Calculated properties

crystal  symmetry  system  method  remark  result  experiment
trigonal Hf2ZrSe6  P-3m1  neutral vacant zirconium site, 36-site supercell, all Δμ = 0 relative to the elemental phases  PBE+D3(BJ)  -  formation energy 7.12 eV  -
rhombohedral Ru4GeSi3  R3  -  MACE-MPA-0 (machine-learned potential)  -  formation energy per atom -0.56 eV/atom  -
beta-PbO  -  freestanding sheet, 2 ML  PBE+D3(BJ)  -  E_vac − E_VBM 4.69 eV  -
Mn3Ir  -  (0001) film, about 8 Å thick  DFT-PBE  -  vacuum work function 5.01 eV  -
trigonal MgZnSe2(11-20) surface  P3m1  8.2 Å thick  DFT-PBEsol  -  surface energy γ 0.39 J m-2  -
orthorhombic Hf2TaC3  Immm  -  DFT-PBEsol  -  volume 11.8 Å³/atom  -
GeBi2Te4  R3m  -  MS2  doubtful  electron effective mass 0.12 m0  -
orthorhombic Mo2WFe3Ge2  Pmm2  -  DFT-PBE  -  average distance from W to its 12 nearest neighbors 2.714 Å  -
monoclinic SnGeO4  P2/c  neutral vacant oxygen site (next to 1 Ge and 2 Sn), 24-atom supercell  DFT (LDA)  -  computed largest eigenvalue gap in the neighborhood of the Fermi level 1.499 eV; computed gap between the highest occupied and lowest unoccupied levels 1.499 eV  -
MgSiO3  C2/m  neutral O vacancy (next to 1 Si), 30-atom cell, from the pure elements  DFT-PBE  doubtful: it includes the strain energy of another functional's geometry  formation energy 5.42 eV  -
Cu  Fm-3m  (311) surface, 4.3 Å film  DFT-PBE  -  vacuum work function 4.22 eV  work function 4.42 eV ((311) face)
trigonal Ta6CN2  P312  -  DFT-PBEsol  -  bulk modulus B 299 GPa  -